[HSE06 hybrid DFT] orthorhombic calcium titanium trioxide: lattice thermal conductivity in its best direction at 300 K by the Boltzmann equation in HSE06 = 3.19 W/(m K)
[HSE06 hybrid DFT] AuScSe2 (R-3m): lattice thermal conductivity in its best direction at 300 K by the Boltzmann equation in HSE06 = 7.33 W/(m K)
[HSE06 hybrid DFT] defect chalcopyrite ZnGa2Te4 (I-4), temperature: 300: lattice thermal conductivity in its best direction at 300 K by the Boltzmann equation in HSE06 = 5.99 W/(m K), mean lattice thermal conductivity with one isotope of each element at 300 K by the Boltzmann equation in HSE06 = 5.37 W/(m K), share of the heat-carrying phonons' scattering that is by four-phonon collisions at 300 K by the Boltzmann equation in HSE06 = 8.8 %, free path beyond which half of the heat is carried at 300 K by the Boltzmann equation in HSE06 = 95.3 nm, lattice thermal conductivity along a at 300 K by the Boltzmann equation in HSE06 = 4.88 W/(m K), lattice thermal conductivity along b at 300 K by the Boltzmann equation in HSE06 = 4.88 W/(m K)
[HSE06 hybrid DFT] Sc2MoO6 (P42/mnm), temperature: 300: lattice thermal conductivity in its best direction at 300 K by the Boltzmann equation in HSE06 = 5.09 W/(m K), mean lattice thermal conductivity with one isotope of each element at 300 K by the Boltzmann equation in HSE06 = 5.11 W/(m K), share of the heat-carrying phonons' scattering that is by four-phonon collisions at 300 K by the Boltzmann equation in HSE06 = 15.2 %, free path beyond which half of the heat is carried at 300 K by the Boltzmann equation in HSE06 = 7.9 nm, lattice thermal conductivity along a at 300 K by the Boltzmann equation in HSE06 = 5.05 W/(m K), lattice thermal conductivity along b at 300 K by the Boltzmann equation in HSE06 = 5.05 W/(m K)
[HSE06 hybrid DFT] Ca2Ni3O8 (C2/m): lattice thermal conductivity in its best direction at 300 K by the Boltzmann equation in HSE06 = 25.56 W/(m K)
[HSE06 hybrid DFT] scheelite-type strontium molybdate(VI), temperature: 300: lattice thermal conductivity in its best direction at 300 K by the Boltzmann equation in HSE06 = 3.18 W/(m K), mean lattice thermal conductivity with one isotope of each element at 300 K by the Boltzmann equation in HSE06 = 3.09 W/(m K), share of the heat-carrying phonons' scattering that is by four-phonon collisions at 300 K by the Boltzmann equation in HSE06 = 9.6 %, free path beyond which half of the heat is carried at 300 K by the Boltzmann equation in HSE06 = 11.6 nm, lattice thermal conductivity along a at 300 K by the Boltzmann equation in HSE06 = 3.18 W/(m K), lattice thermal conductivity along b at 300 K by the Boltzmann equation in HSE06 = 3.18 W/(m K); vs lab value: thermal conductivity 4.2 W/(m K) (in the basal plane, 300 K)
[HSE06 hybrid DFT] sulvanite (Cu3VS4), temperature: 300: lattice thermal conductivity in its best direction at 300 K by the Boltzmann equation in HSE06 = 7.73 W/(m K), mean lattice thermal conductivity with one isotope of each element at 300 K by the Boltzmann equation in HSE06 = 7.81 W/(m K), share of the heat-carrying phonons' scattering that is by four-phonon collisions at 300 K by the Boltzmann equation in HSE06 = 16.2 %, free path beyond which half of the heat is carried at 300 K by the Boltzmann equation in HSE06 = 209.4 nm, lattice thermal conductivity along a at 300 K by the Boltzmann equation in HSE06 = 7.73 W/(m K), lattice thermal conductivity along b at 300 K by the Boltzmann equation in HSE06 = 7.73 W/(m K)
[HSE06 hybrid DFT] ordered Mg0.5Cd0.5Se (P-4m2), temperature: 300: lattice thermal conductivity in its best direction at 300 K by the Boltzmann equation in HSE06 = 8.70 W/(m K), mean lattice thermal conductivity with one isotope of each element at 300 K by the Boltzmann equation in HSE06 = 8.51 W/(m K), share of the heat-carrying phonons' scattering that is by four-phonon collisions at 300 K by the Boltzmann equation in HSE06 = 19.2 %, free path beyond which half of the heat is carried at 300 K by the Boltzmann equation in HSE06 = 95.3 nm, lattice thermal conductivity along a at 300 K by the Boltzmann equation in HSE06 = 8.70 W/(m K), lattice thermal conductivity along b at 300 K by the Boltzmann equation in HSE06 = 8.70 W/(m K)
[HSE06 hybrid DFT] Ca2InSbN4 (Pmn21): lattice thermal conductivity in its best direction at 300 K by the Boltzmann equation in HSE06 = 23.37 W/(m K)
[HSE06 hybrid DFT] SrThV2O8 (I-4m2): lattice thermal conductivity in its best direction at 300 K by the Boltzmann equation in HSE06 = 7.31 W/(m K), rise in the lattice thermal conductivity in HSE06 at 300 K with one isotope of each element = 0.13 %
[HSE06 hybrid DFT] ordered Cd0.5Zn0.5Te0.75Se0.25 (C2): lattice thermal conductivity in its best direction at 300 K by the Boltzmann equation in HSE06 = 5.52 W/(m K)
[HSE06 hybrid DFT] CuHgInTe3 (Cm), temperature: 300: lattice thermal conductivity in its best direction at 300 K by the Boltzmann equation in HSE06 = 2.24 W/(m K), mean lattice thermal conductivity with one isotope of each element at 300 K by the Boltzmann equation in HSE06 = 1.96 W/(m K), share of the heat-carrying phonons' scattering that is by four-phonon collisions at 300 K by the Boltzmann equation in HSE06 = 20.2 %, free path beyond which half of the heat is carried at 300 K by the Boltzmann equation in HSE06 = 105.8 nm, lattice thermal conductivity along a at 300 K by the Boltzmann equation in HSE06 = 1.83 W/(m K), lattice thermal conductivity along b at 300 K by the Boltzmann equation in HSE06 = 2.24 W/(m K)